Calculated properties

crystal, symmetry, experiment, functional, remark, E_form [eV per atom]
Rb2PbCl6, Fm-3m, "formation enthalpy = -1293 kJ/mol (single crystal, 298 K)", PET-MAD-S 1.6 (machine-learned potential), -, -1.58
Ag2LaPd4, "I4/mmm, #139", -, PET-OMAD-S (machine-learned potential), -, -0.36
MoNi5, "Cmmm, #65", -, r2SCAN-L, doubtful: it includes the strain energy of another functional's geometry, -0.02
Ca2NiP, Amm2, -, PBEsol, -, -0.72
SSc2Se2, "Immm, #71", -, vdW-DF-cx, doubtful: it includes the strain energy of another functional's geometry, -1.83
NSc2Sn, "R-3m, #166", -, LDA, doubtful: it includes the strain energy of another functional's geometry, -1.53
Au3SnBiSb, Cmcm, -, r2SCAN-L, -, -0.01
FeNSc3, "Pm-3m, #221", -, LDA, -, -0.80
AgSnY, "P-6m2, #187", -, PET-OMAD-S (machine-learned potential), -, -0.62
In3Sb2Te6Y, "Cm, #8", -, PET-OMAD-S (machine-learned potential), -, -0.38
AgNSnSr2, "P4/mmm, #123", -, HSE06, -, -0.21
As2SSn2Te4, "P-3m1, #164", -, r2SCAN-L, doubtful: it includes the strain energy of another functional's geometry, -0.12
Sn2Bi2Te4S, Cm, -, SevenNet-l3i5 (machine-learned potential), -, -0.23
MoN2Sc3Sn2, "P3m1, #156", -, optB88-vdW, doubtful: it includes the strain energy of another functional's geometry, -1.22
BiTaZn, "I4/mmm, #139", -, PET-OMat-S (machine-learned potential), -, 0.14
HfPtPdZn, I-4m2, -, HSE06, -, -0.95
Zn5Zr, "Cmmm, #65", -, r2SCAN, -, -0.19
MgZn5S2Se2Te2, C2, -, MACE-MPA-0 (machine-learned potential), -, -0.73
ordered ZrHfSi0.25Ge0.75, "I4mm, #107", -, HSE06, -, -0.67
Au2Cu2SrY, "P-3m1, #164", -, rSCAN, doubtful: it includes the strain energy of another functional's geometry, -0.54
AuPdZr2, "P4/mmm, #123", -, HSE06, doubtful: it includes the strain energy of another functional's geometry, -0.54
HgSe2Zr, "R-3m, #166", -, LAK, doubtful: it includes the strain energy of another functional's geometry, -1.11
AsO4Sc, "I4_1/a, #88", -, MS2, doubtful: it includes the strain energy of another functional's geometry, -2.31
AgAs2Sc3Se2, "P-4m2, #115", -, rMS-RPBEl, -, -0.93
ordered Cd0.5Hg0.5Se, "P3m1, #156", -, SevenNet-l3i5 (machine-learned potential), -, -0.41
HgRhNiIn, F-43m, -, r2SCAN, -, -0.06
Ag2BiLuTe4, "P2/m, #10", -, AM05, -, -0.42
BaSrZn, "F-43m, #216", -, HSE06, -, 0.02
Hf3TiN4, P4/mmm, -, PBEsol, -, -1.87
α-F2HK, -, formation enthalpy = -219.98 kcal/mol (298 K), PBEsol, -, -2.33
Pd5PtTa4, "Cmmm, #65", -, r2SCAN, -, -0.40
CuAu-type CuInS2, -, "CuInS2 (I-42d): formation enthalpy = -222 kJ/mol (give or take 0.034, from 902 to 1,110 K, by Knudsen-cell mass spectrometry)", r2SCAN+SOC, -, -0.66